ZrNiBe2 intermetallic [Cmcm]
functional: r²SCAN
formation enthalpy: -0.3 eV per atom

RbPtH [Cmcm]
functional: r²SCAN
formation enthalpy: -0.3 eV per atom

lithium tetrafluoronickelate(II) [P2]
functional: r²SCAN
volume: 10 Å³ per atom

LiUCoIr5 [P4/mmm]
functional: GGA-PBE
largest atomic magnetic moment: 1.50 μB
net magnetization: 0.00 T
spin polarization ratio at the Fermi energy (absolute value): 0.0 %
energy of the lowest non-ferromagnetic order relative to the ferromagnetic state: -8 meV per magnetic atom

delafossite AgFeO2 [R-3m]
functional: r²SCAN
formation enthalpy: -1.1 eV per atom

ScPdAl intermetallic [Pnma]
functional: r²SCAN
formation enthalpy: -0.9 eV per atom

rock-salt barium telluride [Fm-3m]
functional: r2SCANh
volume: 44 Å³ per atom
expt.: volume 42.62 Å³/atom (diffraction)

Ta2ReRh intermetallic [Fm-3m]
functional: r²SCAN
magnetic moment: 0.0 μ_B/atom

Na2RaCdAs2 (sodium radium cadmium arsenide) [Pmc2_1]
functional: HSE
calculated direct band gap: 0.38 eV

TiNbN2 [R-3m]
functional: r²SCAN
formation enthalpy: -1.5 eV per atom

CuZn2GaSe4 (copper zinc gallium selenide) [I-4]
functional: HSE
calculated direct band gap: 1.74 eV

LuPtAl intermetallic [Pnma]
functional: GGA-PBE
magnetic moment: 0.0 μ_B/atom